DFT results

[r2SCAN] LuAg2In (space group Fm-3m): volume = 20.2 Å³ per atom
[r2SCAN] GaMg4Sn (space group P4/mmm): volume = 24.0 Å³ per atom
[r2SCAN] VWTaRu (space group F-43m): volume = 15.1 Å³ per atom
[HSEsol] CrB-type BMo, +2.4% isotropic strain within the (100) plane: volume = 10.3 Å³ per atom; vs lab value: unstrained BMo (I41/amd): volume 10.23 Å³/atom (diffraction)
[PBEsol] F6GaY (space group Fm-3m), +2% isotropic strain within the (001) plane: volume = 17.3 Å³ per atom
[vdW-DF2] AgCl3Zn (space group Cmc2_1): volume = 26.5 Å³ per atom
[LDA] HIOZr (space group R-3m), pressure: 8 GPa: volume = 13.7 Å³ per atom
[PBEsol] zinc blende MgSe, -2.25% isotropic strain within the (110) plane: volume = 25.6 Å³ per atom
[rVV10] I4MgV (space group R-3m), +2.4% axial strain in the [11-20] direction: volume = 33.9 Å³ per atom
[PBEsol] AuBr3Cs3Rb (space group Amm2): volume = 44.8 Å³ per atom
[LDA] AlGaInPTe3 (space group Cm): volume = 28.2 Å³ per atom
[r2SCAN] LaMnO6Sb (space group P312): volume = 13.2 Å³ per atom
[SCAN+rVV10] Cd5SeTe4 (space group Imm2): volume = 33.1 Å³ per atom
[PBEsol] Ga2Sc (space group P6/mmm) (remark: doubtful): volume = 17.2 Å³ per atom; vs lab value: Ga2Sc (Imma): volume 18.06 Å³/atom (diffraction)
[vdW-DF2] LaHfGa2 (space group Cmmm): volume = 24.1 Å³ per atom
[r2SCAN] AsCa2Cu2Sb (space group Imma): volume = 21.2 Å³ per atom
[r2SCAN+SOC] CHf2N2Ta2 (space group Imm2): volume = 12.7 Å³ per atom
[PBEsol] Au4Zn (space group I4/mmm): volume = 16.3 Å³ per atom
[PET-MAD-S 1.6 (machine-learned potential)] CdMg2SeTe3Zn (space group Amm2): volume = 31.0 Å³ per atom
[MACE-MPA-0 (machine-learned potential)] Cd2CuP2Pd (space group P-6m2): volume = 18.1 Å³ per atom
[r2SCAN] BeCd3Se2Te2 (space group C2): volume = 28.3 Å³ per atom
[HSE06] LaAuSe2 (space group Pnnm), -1.5% biaxial strain in the (010) plane: volume = 28.5 Å³ per atom
[PET-OMAD-S (machine-learned potential)] Ag2Al2SSe3 (space group C2): volume = 23.1 Å³ per atom
[PET-MAD-S 1.6 (machine-learned potential)] C5Nb2Si2Ti (space group P3m1): volume = 12.4 Å³ per atom
[rVV10] PdPtSe4 (space group P2_1/c): volume = 23.4 Å³ per atom
[MACE-MPA-0 (machine-learned potential)] Al4CuGaO8 (space group R3m): volume = 9.8 Å³ per atom
[PBEsol] BaSi16Sr7 (space group Pm): volume = 25.0 Å³ per atom
[r2SCAN] Pb2NbO4 (space group I4/mmm) (remark: doubtful: two programs disagree under PBEsol): volume = 15.1 Å³ per atom
[PBEsol] Cu3In3SiSe8 (space group P-4): volume = 24.1 Å³ per atom
[PET-OMat-S (machine-learned potential)] CHfV (space group Fmmm): volume = 12.4 Å³ per atom
[TM] AgC2Pd (space group R-3m): volume = 12.4 Å³ per atom
[MACE-MPA-0 (machine-learned potential)] HfO6TiW (space group P1): volume = 22.2 Å³ per atom